Simulation summary

Formula; Space group; Case; Theory; Theoretical VBM–CBM gap [eV]; experiment
(11-20) InAlCO surface; P3m1; 8.5 Å thick; PBEsol; 0.00; -
(010) Na2MnCl4 surface; Pbam; 11.7 Å thick; PBEsol; 1.91; -
Ca2F3Cl; R3m; -; WC; 5.91; -
ordered Al0.75Ga0.25P0.25As0.75; Pm; -; PBE; 1.41; -
GeSiO4; Cmmm; (010) surface, 12.3 Å film; HSE06; 3.94; -
GaAl3O6; R-3; (11-20) surface, 7.3 Å film; PBEsol; 3.04; GaAl3O6 (alloy, R-3c): band gap = 7.88 eV (film, XPS energy-loss onset)
MoS2; -; sheet; revPBE; 1.60; -
Hg3B2O6; R-3c; 2D form, 1-layer-thick film; HSE06@PBE; 5.15; -
(100) NbVO5 surface; Pmn21; 7.4 Å thick; PBE; 2.13; -
Cs2InAlBrCl5; I4mm; -; HSE06; 3.25; -
MgGeP2; I-42d; -; HSE06@PBE; 2.10; MgGeP2 (sphalerite, F-43m): band gap = 2.0 eV
ordered Na0.5Li0.5AgIn2S4; C2; -; HSE06@PBE; 2.20; -
(11-20) AlB3N4 surface; P3m1; 5.4 Å thick; HSE06; 3.67; -
BiSb3Se2Te4; Cm; 2D form, 1-layer-thick film; HSE06@PBE; 1.07; -
(100) Li2PbGeS4 surface; I-42m; 6.5 Å thick; r²SCAN; 2.28; bulk Li2PbGeS4 (I-42m): optical gap = 2.41 eV (reported as an indirect gap, at an unstated temperature)
Na2Te; -; (110) film, about 8 Å thick, with K for the outermost Na; PBE; 1.77; -
(100) Cu3Ti-type Cu3Sn surface; -; 6.4 Å thick; PBE; 0.00; bulk Cu3Sn (phase not stated): band gap = 0 eV (a metal, no gap)
MoSTe; R3m; 2D form, 1-layer-thick film; WC; 1.10; -
ordered SnS1.5Se0.5; Cm; -; PBE0@PBE; 2.42; -
MgCdZnS3; Cmc21; -; HSE06@PBE; 2.87; -
Zn2TiSnO6; R3; -; HSE06; 4.36; -
(010) HfPdSi surface; Pnma; 7.7 Å thick; AM05; 0.00; -
(001) Ir2Al9 surface; P21/c; 4.4 Å thick; r²SCAN; 0.00; -
Li4NF; I41/a; -; PBE; 2.28; -